DFT results

Crystal & Space group & System & Theory & Remark & Result & experiment \\
\hline
Pb2LaNbO6 & Fm-3m & on the lattice of Ba2LaNbO6 & HSE06@PBE & - & calculated electronic band gap 2.9 eV & - \\
rhombohedral Mo3 Nb1 Ta1 & #160 & +2.4% uniaxial strain along [1-100] & DFT (PBE) & - & volume 17 Å3/atom & - \\
tetragonal SnS$_{2}$ (tin(IV) sulfide) & #122 & - & DFT (PBEsol) & doubtful & a 5.710 Å & - \\
MoSSe & P-6m2 & +5.4% shear strain between [1-100] and [11-20] & GW (G0W0@LDA) & doubtful & calculated electronic band gap 1.0 eV & MoSSe (P3m1): optical gap 1.68 eV (film, 1 layer, photoluminescence) \\
tetragonal Fe1 Mn1 Ni1 & #107 & - & MEAM (force field) & - & bulk modulus K 161 GPa & - \\
rhombohedral Al2 Fe1 O6 Ru1 & #146 & +0.75% biaxial strain in the (0001) plane & PET-OMat-S (machine-learned potential) & - & volume 10 Å3/atom & - \\
orthorhombic Au1 Sn4 & #68 & -1.2% uniaxial strain along [001] & DFT (PBEsol) & - & density of states N(E) averaged over approximately E$_{F}$ ± 0.2 eV 0.407 states/eV per atom & - \\
trigonal Ge5 Pb2 Si5 & #156 & - & DFT (PBEsol) & - & formation energy per atom 0.2 eV atom⁻¹ & - \\
Ru2Pt & P-3m1 & on the lattice of Ru2Co & LAK & - & density of states N(E) averaged over approximately E$_{F}$ ± 0.2 eV 0.855 states/eV per atom; average Fermi velocity 6.077 10⁵ m/s & - \\
monoclinic C8 Hf4 W3 Zr1 & #8 & -1.2% biaxial strain in the (001) plane & DFT (PBE) & - & density of states N(E) averaged over approximately E$_{F}$ ± 0.4 eV 0.256 states/eV per atom & - \\
Ba3CdF8 & Pm-3m & - & DFT (PBE) & without LO-TO splitting & highest-frequency Γ mode without LO–TO splitting 326 1/cm & - \\
Fe2PtNi & P2/m & -1.5% uniaxial strain along [010] & DFT (PBEsol) & - & density of states N(E) averaged over approximately E$_{F}$ ± 0.2 eV 0.869 states/eV per atom; spin polarisation in the vicinity of the Fermi level -54.16 %; largest atomic spin magnetic moment 2.799 μB & - \\